PET-MAD-S 1.6 (machine-learned potential) predicts that Y2ScInN4 (R-3m) (1 + 1 superlattice) has a C44 of 89.40 GPa, a Voigt-Reuss-Hill Poisson ratio ν_VRH of 0.242, a polycrystalline longitudinal elastic wave velocity vl of 7.078 km/s, a polycrystalline shear wave velocity of 4.127 km/s and a θD from the mean sound velocity of 575.8 K. SCAN predicts that a sheet of zirconium(IV) sulfide (ZrS2) has an E_vac − E_VBM of 6.8 eV. GW (G₀W₀@PBE) predicts that ZrTiSi2N4O2 (P1, #1) (1 + 1 superlattice) has a calculated bandgap energy of 4.5 eV. LDA gives MoVS2TeSe (P3m1, #156) (1 + 1 superlattice) (remark: doubtful: it includes the strain energy of another functional's geometry) an E_f of -0.8 eV per atom. PBEsol gives ordered GaSb0.5As0.5 (P-4m2, #115) (2 + 2 superlattice) a bulk modulus K of 54 GPa. PBEsol predicts that Hf2ZrCBN (Pc, #7) (2 + 2 superlattice) has an E_f of -1.2 eV per atom. Stillinger-Weber (force field) predicts that CdHg2Zn3Se6 (Cm) has a mean atomic volume of 25 Å³/atom. PBE gives MgZnCd2O4 (Cm) (1 + 1 superlattice) a me* of 0.13 m0. PET-MAD-S 1.6 (machine-learned potential) gives NbSF2 (P4/mmm, #123) an E_f of -2.3 eV per atom. LDA predicts that a sheet of molybdenum diselenide (MoSe2) (two layers, turned 180°, Se over a hollow) has an E_vac − E_VBM of 5.4 eV. CHGNet 0.3.0 (machine-learned potential) predicts that ordered ZnSe0.5S0.5 (P3m1, #156) (2 + 2 superlattice) has a mean atomic volume of 22 Å³/atom. PBE predicts that orthorhombic NiGe (Pnma) has a length of lattice vector a of 5.400 Å, a unit cell dimension b of 3.476 Å, a c-axis lattice parameter of 5.847 Å, a crystallographic density Dx of 7.949 g/cm³, an average nearest-neighbor distance ⟨dNN⟩ of 2.355 Å and an avg. distance from Ni to its 10 NNs of 2.587 Å. Experiment gives it a = 5.381, b = 3.428, c = 5.811 Å (on the paper's own axes). PBEsol gives ordered Mg0.5Zn0.5Te (P3m1, #156) a mean atomic volume of 30 Å³/atom. PBE gives Ga2Al2Se3S3 (P1, #1) (1 + 1 superlattice) a me* of 0.24 m0. PBEsol predicts that Mg3AsP (Cmme, #67) (1 + 1 superlattice) has an E_f of -0.5 eV per atom. r2SCAN predicts that AgAlTe2 (I-42d) has a me* of 0.14 m0. MACE-MPA-0 (machine-learned potential) predicts that TiSnO4 (P-421m, #113) (2 + 2 superlattice) has a mean atomic volume of 12 Å³/atom. r²SCAN+rVV10 gives a sheet of BiSbSe2Te (two layers, turned 180°, Se over Se) an E_vac − E_VBM of 5.7 eV. r2SCAN gives C15 CaIr2 (Fd-3m) a DOS within ~0.4 eV of EF of 0.813 states/eV per atom. r²SCAN+rVV10 predicts that InAl2N3 (Imm2, #44) has a me* of 0.24 m0. PET-OMat-S (machine-learned potential) predicts that TiCuNiAl (P4mm, #99) has a bulk modulus K of 134 GPa. PET-OMat-S (machine-learned potential) gives Ta2TiWC2N2 (P3m1, #156) (2 + 2 superlattice) a mean atomic volume of 11 Å³/atom. PET-MAD-S 1.6 (machine-learned potential) gives Cs2SnGeBr6 (P4/mmm, #123) (1 + 1 superlattice) a Voigt–Reuss–Hill shear modulus of 11.48 GPa, a Hill-averaged Young's modulus of 29.37 GPa, a Voigt-Reuss-Hill Poisson ratio ν_VRH of 0.280, a polycrystalline longitudinal elastic wave velocity vl of 2.982 km/s, a polycrystalline shear wave velocity of 1.649 km/s and a θD from the mean sound velocity of 164.4 K. r2SCAN gives a sheet of PbBr2 (two layers, turned 180°, Br over Pb) an E_vac − E_VBM of 7.3 eV. MEAM (force field) predicts that Fe2Co4MnNi (P4/mmm, #123) (1 + 1 superlattice) has a C44 of 105.7 GPa, a Voigt-Reuss-Hill Poisson ratio ν_VRH of 0.334, a polycrystalline longitudinal elastic wave velocity vl of 6.006 km/s, a polycrystalline shear wave velocity of 3.001 km/s and a θD from the mean sound velocity of 446.2 K. r²SCAN+D4 predicts that a sheet of ordered InSe0.5S0.5 (remark: doubtful: it includes the strain energy of another functional's geometry) has an E_f of -0.7 eV per atom. MACE-MPA-0 (machine-learned potential) predicts that RuPtNi2Si2Ge2 (P1, #1) (2 + 2 superlattice) has a Voigt–Reuss–Hill shear modulus of 58.15 GPa, a Hill-averaged Young's modulus of 154.8 GPa, a Voigt-Reuss-Hill Poisson ratio ν_VRH of 0.331, a polycrystalline longitudinal elastic wave velocity vl of 5.067 km/s, a polycrystalline shear wave velocity of 2.547 km/s and a θD from the mean sound velocity of 350.8 K. PBE gives Ta2W2GeSi7 (Pm, #6) (2 + 2 superlattice) a DOS within ~0.4 eV of EF of 0.237 states/eV per atom. PBEsol gives Cd3STe2 (Imm2, #44) a mean atomic volume of 31 Å³/atom. PBEsol gives CoPtNi4Cu2 (P3m1) (1 + 1 superlattice) a mean atomic volume of 11 Å³/atom. MACE-MPA-0+D3(BJ) (machine-learned potential) gives In3GaTe2S2 (P3m1, #156) a mean atomic volume of 30 Å³/atom. SCAN predicts that platinum (Pt) (I4/mmm, #139) has a DOS within ~0.4 eV of EF of 0.956 states/eV per atom.